Simulation summary

DD-r²SCANH run on Cs3S2Se2Ta [Fmm2, orthorhombic], ε_biax = +1% in the (001) plane finished: computed band gap = 4.59 eV
HSE06 run on Ga4LaSc [P6/mmm, hexagonal] finished: computed band gap = 0.00 eV
TASK run on Br2ClRb3 [Cmcm, orthorhombic] finished: computed band gap = 7.73 eV
PBEsol+SOC run on Ti3Zn [Pm-3n, cubic] finished: computed band gap = 0.00 eV
r²SCAN run on In4AlAs3Sb2 [R3m], -0.75% biaxial strain in the (0001) plane finished: computed band gap = 0.00 eV
PBEsol run on CuPt [Pmma, orthorhombic] finished: computed band gap = 0.00 eV
GW (G₀W₀@HSE06) run on As3PRh4Zr4 [P-43m, cubic] finished: computed band gap = 1.93 eV
r²SCAN run on PbSeSnTe [P21/m, monoclinic] finished: computed band gap = 0.43 eV
PBEsol+D3(BJ) run on hexagonal LiO [P63/mmc], +1.6% biaxial strain in the (10-10) plane, other dimensions held finished: computed band gap = 1.99 eV [experiment: unstrained LiO (P63/mmc): optical gap = 3.0 eV (powder, 295 K, UV/Vis diffuse reflectance)]
PBEsol run on Al2GaN3 [P63mc, hexagonal], ε_biax = -1% in the (0001) plane finished: computed band gap = 3.20 eV [experiment: Al2GaN3 (alloy, P63mc): band gap = 4.87 eV (film, optical transmittance and reflectance)]
HISS run on AsBiLu2O8 [C2, monoclinic] finished: computed band gap = 3.97 eV
vdW-DF run on Pt2S3Se3Ti [P3m1, trigonal], in the unit cell of HfPt2S3Se3 (remark: doubtful: the gap is so narrow that the bands may be crossed or inverted) finished: computed band gap = 0.08 eV